Simulation summary

Calculations on the (010) facet of NbMo (Cmmm) (9.1 Å film) with PBEsol yield a D(E) averaged from about 0.2 eV below to about 0.2 eV above EF of 0.902 states/eV per atom.
With revTPSS, we obtain for a neutral B interstitial in Ti2HfCN2 (P3m1) (24-atom cell, from the pure elements) (remark: doubtful: it includes the strain energy of another functional's geometry) a defect formation enthalpy ΔHf of 3.4 eV.
Calculations on MgCdSn2Si4O12 (C2) with MACE-MPA-0 (machine-learned potential) yield an isotropic shear modulus μ (Hill approximation) of 42.80 GPa, a VRH-averaged elastic modulus E of 111.6 GPa, a highest Gamma-point phonon wavenumber of the calculated cell of 964.6 cm^-1, an excess enthalpy over a mechanical mixture of C2/c CdSnSi2O6 and C2/c MgSnSi2O6 of 4.299 meV per atom, a ν (Hill average) of 0.304 and a longitudinal wave speed cL in a polycrystal of 5.856 km/s.
Calculations on the (111) facet of AuCu3-type ScIn3 (5.1 Å film) with PBE (remark: doubtful: it includes the strain energy of another functional's geometry) yield a surface energy γ of 0.6 J/m^2.
Calculations on Al2InGaTe4 (I222) with AM05 yield a formation enthalpy of -0.2 eV atom⁻¹.
With r²SCAN, we obtain for Li substituting for Mg in a sheet of MgH2O2 (1 in 7) a calculated largest gap near EF of 3.930 eV and a calculated HOMO-LUMO gap of 0.000 eV.
Calculations on a sheet of WMoTe4 (Pmma) (2 layers) with rVV10 yield an ionization potential of 4.9 eV.
With PET-MAD-S 1.6 (machine-learned potential), we obtain for Ta5NbN6 (P-62m) a c44 of 187.2 GPa, a ν (Hill average) of 0.234, a longitudinal wave speed cL in a polycrystal of 6.280 km/s, an aggregate shear-wave velocity VS of 3.703 km/s and a θD^el of 542.2 K.
Calculations on the (11-20) facet of InAlPSb (R3m) (6.4 Å film) with PBE yield an ionization potential of 5.0 eV.
Calculations on a neutral S vacancy (site 1 of 5) in W4S5Se3 (P3m1) (36-atom cell) with PBE+D3(BJ) yield a mean outward displacement of first-shell atoms from the defect site of -0.043 Å and a maximum atomic displacement in the host lattice of 0.045 Å.
Calculations on B6AlInP4As4 (P1) with PBEsol (remark: doubtful: the average over energy may be far from the value at the Fermi level itself, and can even change the other way) yield a D(E) averaged from about 0.4 eV below to about 0.4 eV above EF of 0.104 states/eV per atom.
Calculations on AlIn3Sb4 (P-43m) with MACE-MPA-0 (machine-learned potential) yield a V/N of 34 A^3/atom.
Calculations on the (11-20) facet of SnSi3 (P3m1) (6.0 Å film, hydrogen-capped) with SevenNet-0 (machine-learned potential) yield an excess energy per unit surface area vs. the bulk and free H2 molecules of 0.045 J/m^2.
With PBEsol, we obtain for a neutral Ge vacancy (VGe) in Mg2GeSiO6 (R3) (40-atom cell) a mean outward displacement of first-shell atoms from the defect site of 0.192 Å and a maximum atomic displacement in the host lattice of 0.326 Å.
Experimentally, GaAlO3 (alloy, R-3c) has a band gap of 6.45 eV (film, XPS energy-loss onset). With LDA, we obtain for Zn substituting for Al in GaAlO3 (R32) (12.5% Zn) a calculated largest gap near EF of 3.691 eV and a calculated HOMO-LUMO gap of 0.000 eV.
Calculations on the (010) facet of In4AlP3As2 (Cm) (6.2 Å film) with LDA yield an ionization potential of 5.3 eV.
With PBE+D3(BJ), we obtain for a sheet of BiTaSe4 (P2/m) (1 layer) a cleavage energy of 0.4 J/m^2.
With PBEsol, we obtain for the (010) facet of NiVTe4 (P2_1/m) (7.2 Å film) a surface energy γ of 0.6 J/m^2.
With PBEsol, we obtain for the (11-20) surface of V2AlC MAX phase (P63/mmc) (5.8 Å film) a surface energy γ of 3.1 J/m^2.
Calculations on InGaAlAs3 (P3m1) with LDA yield a c33 of 138.3 GPa and a c44 of 32.57 GPa.
In the lab, bulk Cu2GeS3 (Cc) shows a band gap of 1.59 eV (exciton photoluminescence). With B3LYP, we obtain for the (010) facet of monoclinic copper germanium sulfide (11.3 Å film) a calculated E_gap of 1.6 eV.
With HSE06@PBE, we obtain for the (10-10) facet of magnesium telluride (MgTe) (P6_3mc) (3.9 Å film) an ionization potential of 6.3 eV.
Calculations on a sheet of SnPbSSe with PBEsol yield a mean nearest-neighbour distance of 2.676 Å, a height difference Δz between the highest and lowest atoms of 2.816 Å, an a of 5.977 Å, a lattice parameter b of 5.977 Å, an average distance from Sn to its 3 nearest neighbors of 2.743 Å and an average distance from Pb to its 3 nearest neighbors of 2.870 Å.
With r²SCAN, we obtain for a sheet of In5GaSe6 (remark: doubtful) an electron affinity (EA) of 4.2 eV.